DFT results

[r2SCAN+rVV10] germanium (Ge), (1 0 0) slab: semilocal electron affinity = 4.16 eV, semilocal ionisation energy = 4.61 eV [experiment: Ge (Fd-3m): electron affinity 4.2 eV, ionisation energy 4.9 eV (photoemission threshold)]
[HSE] sulvanite-type copper tantalum selenide: calculated least direct gap = 2.99 eV, calculated band gap with spin-orbit coupling = 2.39 eV [experiment: band gap 2.36 eV (powder, optical measurement)]